A15 Mo3Si in Pm-3n, -1.5% biaxial strain in the (001) plane by PET-OMAD-S (machine-learned potential) => energy relative to the unstrained structure 11.43 meV/atom, direction-averaged in-plane stress σip (positive for tension) -8.717 GPa
tetragonal Mg₂AuInS₄ in I4̄2m, #121, +3% isotropic strain within the (001) plane by PBEsol => theoretical direct band gap 1.066 eV
Sc2RuIr in Fm-3m by rev-vdW-DF2 => volume 16.3 A^3/atom
monoclinic Sn₃Si₂GeN₈ in Cm, #8, pressurized to 2.5 GPa by GW (G0W0 from r2SCAN) => theoretical bandgap 2.42 eV
orthorhombic Zr₃TiSe₈ in Cmmm, #65, +3% strain along the [010] axis, no transverse cell relaxation by PBEsol => theoretical bandgap 0.00 eV
2H-TaSe₂ by r2SCAN+D3(BJ) => volume 22.3 A^3/atom; vs experiment: volume = 21.58 Å³/atom (diffraction)
tetragonal Sr₃HfSnO₇ in I4mm, #107 by evGW0@r2SCAN => theoretical bandgap 5.17 eV
Bi2S2Se in R-3m by rev-vdW-DF2 => electron band mass 0.17 mₑ
tetragonal PbMoO₄ in I4₁/amd, #141 by r2SCAN-L => electron band mass 0.97 mₑ
cubic Ti₃Al in Pm3̄n, #223 by SG4 => formation energy from the elements -0.23 eV atom⁻¹; vs experiment: Ti3Al (P63/mmc): formation enthalpy = -100.4 kJ/mol, or -0.2602 eV/atom (300 K)
orthorhombic Zn₂Hg₂SSe₂Te in Amm2, #38 by B1WC (remark: doubtful: the gap is so narrow that the bands may be crossed or inverted) => theoretical direct band gap 0.083 eV
monoclinic C₁₀H₄N₂S₂ in P2₁/c, #14, +1% isotropic strain within the (010) plane by HSE06+D3(BJ) => volume 12.4 A^3/atom; vs experiment: unstrained C10H4N2S2 (P21/c): volume = 12.86 Å³/atom (293 K, diffraction)
cubic Cs₂AgBiBr₆ in Fm3̄m, #225, +3% isotropic strain within the (111) plane by PBEsol => energy relative to the unstrained structure 5.793 meV/atom, direction-averaged in-plane stress σip (positive for tension) 0.883 GPa
VTiNbS6 in R3, on the lattice of VHfNbS6 by HSE06+D3(BJ) => maximum site-projected spin moment 1.747 Bohr magnetons
CsKSnF6 in P312 by PBEsol+D3(BJ) (remark: doubtful: it relaxed to a cell whose proportions differ from the given one's by over 8%) => volume 19.9 A^3/atom
orthorhombic BaSrHfS₄ in Cmmm, #65 by M08-HX => theoretical bandgap 3.94 eV
NiO2 in I41/amd by HSE06 (remark: doubtful: it includes the strain energy of another functional's geometry) => formation energy from the elements -0.36 eV atom⁻¹
trigonal Ga₇AlTe₃Se₅ in P3m1, #156 by HSE06+D3(BJ) (remark: doubtful) => electron band mass 0.51 mₑ
kawazulite (Bi₂SeTe₂) by r2SCAN+rVV10 => theoretical direct band gap 0.511 eV; vs experiment: band gap = 0.3 eV (kawazulite, rhombohedral tetradymite-type, single crystal, 295 K, infrared reflectance with Kramers-Kronig analysis)
rhombohedral ScAl₃BN₅ in R3m, #160 by mBJ => directionally averaged hole effective mass (harmonic mean) 0.773 mₑ
hexagonal Zr₄C₂AsSe in P6̄m2, #187 by MACE-MPA-0 (machine-learned potential) => formation energy from the elements -1.10 eV atom⁻¹
tetragonal AuAlTe₂ in I4̄2d, #122 by r2SCAN => electron band mass 0.08 mₑ
AlGaS2Te in Imm2 by HSE06 => density ρ 3.691 g cm⁻³, average distance from each atom to its closest neighbor 2.344 angstrom
orthorhombic C₁₃H₆F₄O₄Se in P2₁2₁2₁, #19 by r2SCAN+D3(BJ) => volume 10.8 A^3/atom